Calculated properties

crystal; symmetry; case; method; remark; highest-frequency Γ mode without LO–TO splitting [cm^-1]; observed
Ge2HfO8Zr; Immm; external pressure of 5 GPa; DFT-PBEsol; without LO-TO splitting; 815; -
CuGaTiZn; Pmmm; -; DFT-PBEsol; without LO-TO splitting; 299; -
Ag2CeGa; Fm-3m; -; PBEsol+D3; without LO-TO splitting; 147; -
Co4Fe3Ga; P4/mmm; -; DFT-HSE06; without LO-TO splitting; 298; -
AgCuF6; P312; shear strain of +1.2% between the [11-20] and [1-100] directions; DFT-PBEsol; without LO-TO splitting; 501; -
H6Mg2Sr; P-31m; -0.75% (11-20) biaxial strain; vdW-DF-C09; without LO-TO splitting; 1360; -
AlB2N3; Imm2; -1.5% uniaxial strain parallel to [010]; DFT-PBEsol; without LO-TO splitting; 955; -
magnesium metastannate (MgSnO3); P21/m; -2.4% strain along [010], no Poisson relaxation; DFT-PBEsol; without LO-TO splitting; 714; -
bismuth oxyselenide (Bi2O2Se); I4/mmm; -; HISS; without LO-TO splitting; 450; -
zinc monoselenide (ZnSe); R3m; -; DFT-PBEsol; without LO-TO splitting; 239; ZnSe (zinc blende, F-43m): highest zone-centre phonon 205 cm⁻¹ (powder, 300 K, Raman scattering)
CdO2Sr; Pnma; using the SrZnO2 cell parameters; r2SCAN+D3(BJ)-ATM; without LO-TO splitting; 619; -
Nb2Ta3; C2/m; -; DFT-PBEsol; without LO-TO splitting; 181; -